DFT (LDA) predicts that Mn3SSe2 (C2/m, #12) ((010) biaxial strain, ε = +4.5%) has a magnetic moment of 0.00 Bohr magnetons per atom.
DFT-PBEsol gives Ca2CdSb (Amm2) (on the lattice of Ca2GaSb) a calculated bandgap energy of 0.00 eV.
PBE0@PBE gives pyrite-type SnO2 (Pa-3) a calculated bandgap energy of 2.61 eV. In the lab, SnO2 (phase not stated) shows a band gap of 3.5 eV (approximate value, undoped n-type).
PBE+D3(BJ) predicts that ordered AlAs0.4Sb0.6 (I-4m2, #119) (ε_biax = +1.5% in the (001) plane, all other strains zero) has an energy relative to the unstrained structure of 4.931 meV atom⁻¹ and a mean in-plane stress σ∥ (positive = tensile) of 1.918 GPa.
MACE-MPA-0 (machine-learned potential) predicts that BaSrHf2O6 (P4/mmm, #123) has a formation energy per atom of -3.52 eV/atom.
PET-OMat-S (machine-learned potential) gives Pb2Zr2Se3Te3 (Amm2, #38) (remark: without LO-TO splitting) a highest optical phonon frequency at Γ of 270 1/cm.
DFT-r2SCAN gives LaAuAl (P63/mmc, #194) a N(E) within ~0.2 eV of EF of 0.916 states/eV per atom.
DFT (LDA) gives SiSe2 (P6222, #180) a calculated bandgap energy of 0.67 eV. Experimentally, SiSe2 (phase not stated) has a band gap of 2.4 eV.
DFT-PBE predicts that Fe3AsO7 (R3m, #160) (AFM stacking of FM (0001) layers) (remark: doubtful) has an energy relative to the ferromagnetically initialized state of -351.8 meV per Fe atom.
DFT-PBEsol gives ilmenite-type KSbO3 a volume per atom of 15.5 Å^3/atom. In experiments on KSbO3 (R-3), the volume is 15.11 Å³/atom (diffraction).
PBEsol+D3 gives ordered GaP0.5As0.5 (Pmn21, #31) ((001) biaxial strain, ε = -1%) a mh* (harmonic average over directions) of 0.157 m₀.
MACE-MPA-0 (machine-learned potential) gives Li2Zn2AlSb (R3m, #160) (remark: without LO-TO splitting) a highest optical phonon frequency at Γ of 311 1/cm.
DFT-PBEsol gives Y2CdS4 thiospinel (external pressure of 1 GPa) a conduction-band effective mass of 0.22 m₀.
DFT-r2SCAN gives Ba2BiNbO6 (Amm2, #38) a calculated minimum direct energy gap of 1.051 eV. Experimentally, Ba2BiNbO6 (double perovskite, R-3) has a smallest direct gap of 3.24 eV (film, UV-vis transmission and reflection).
DFT-PBE gives In6AlAs4Sb3 (R3m, #160) ((0001) biaxial strain, ε = -1%) an energy relative to the unstrained structure of 1.927 meV atom⁻¹ and a mean in-plane stress σ∥ (positive = tensile) of -0.978 GPa.
PBE+D3(BJ) gives Ti2P2As3I3 (Cm) (+1.5% uniaxial strain along [010]) a N(E) within ~0.2 eV of EF of 0.449 states/eV per atom, an energy relative to the unstrained structure of 1.030 meV atom⁻¹ and a σ (uniaxial, tension positive) of 0.835 GPa.
DFT-r2SCAN gives Hg4SnGeSe8 (C2) (+3.6% uniaxial strain along [010], other dimensions held) an energy relative to the unstrained structure of 4.283 meV atom⁻¹ and a σ (uniaxial, tension positive) of 1.315 GPa.
DFT-r2SCAN predicts that Sr2FeTaO6 (P4/mmm) (-0.8% uniaxial strain along [100]) has a calculated bandgap energy of 0.00 eV. As measured, Sr2FeTaO6 (alloy, Pnma) has a band gap of 2.08 eV (nanostructure, diffuse reflectance).
GFN1-xTB (tight binding) predicts that InGa2As3 (Imm2) (+0.5% biaxial strain in the (010) plane) has a lowest zone-centre optic mode frequency (negative when imaginary) of 38.73 1/cm.
DFT-PBEsol gives MnP-type CrP ((001) biaxial strain, ε = -0.75%) a maximum first-shell bond length around phosphorus of 2.529 Å and a lattice strain perpendicular to the (001) planes of 0.493 %.
DFT (LDA) gives NbN (P63mc, #186) a volume per atom of 12.7 Å^3/atom. When NbN (Fm-3m) is measured, the volume is 10.47 Å³/atom (diffraction).
PBE+U gives TiSiO4 (P4122) (remark: doubtful) a conduction-band effective mass of 2.62 m₀.
DFT-PBE gives CsPbCl2Br perovskite (P4/mmm, #123) (ε_biax = +2.4% in the (100) plane, all other strains zero) a mean NN distance of 3.173 Å, a d_min(Cs–first shell) of 4.104 Å and a maximum first-shell bond length around cesium of 4.262 Å.
DFT (LDA) gives Ga3NPAs (P3m1, #156) a volume per atom of 17.7 Å^3/atom.
PBE+D3(BJ) gives Janus SnSSe an elastic stiffness c33 of 31.15 GPa and an elastic stiffness c44 of 10.89 GPa.
DFT-r2SCAN gives C54 TiSi2 (Fddd) (-1.5% uniaxial strain along [001]) a N(E) within ~0.2 eV of EF of 0.334 states/eV per atom.
SevenNet-0 (machine-learned potential) gives NbZr3O8 (P-4m2, #115) a volume per atom of 11.6 Å^3/atom.
HSEsol predicts that cubic InN (uniaxially strained by +2% along [111], zero transverse strain) has a calculated minimum direct energy gap of 0.231 eV. Experimentally, unstrained InN (zincblende, F-43m) has a band gap of 0.61 eV (direct).
DFT-PBEsol predicts that Hf2V3N5 (R-3m, #166) has a volume per atom of 9.6 Å^3/atom.
DFT-r2SCAN gives NiAs-type SnCu (P63/mmc, #194) (-0.5% [0001] uniaxial strain) a N(E) within ~0.2 eV of EF of 0.295 states/eV per atom, an average Fermi velocity of 11.78 10⁵ m/s, an energy relative to the unstrained structure of 0.211 meV atom⁻¹ and a σ (uniaxial, tension positive) of -0.797 GPa.
DFT-PBEsol gives Ba3RhNbO7 (I4mm, #107) ((100) biaxial strain, ε = -1.2%) a c of 21.06 Å, a ρ_calc of 6.897 g/cm3, a mean NN distance of 2.151 Å, a d_min(O–first shell) of 1.918 Å, a maximum first-shell bond length around oxygen of 2.055 Å and a lattice strain perpendicular to the (100) planes of 0.846 %.
DFT-PBEsol gives ordered Ge2.5Si0.5N4 (Pm, #6) (uniaxially strained by +1% along [010], zero transverse strain) (remark: doubtful) a mh* (harmonic average over directions) of 1.606 m₀.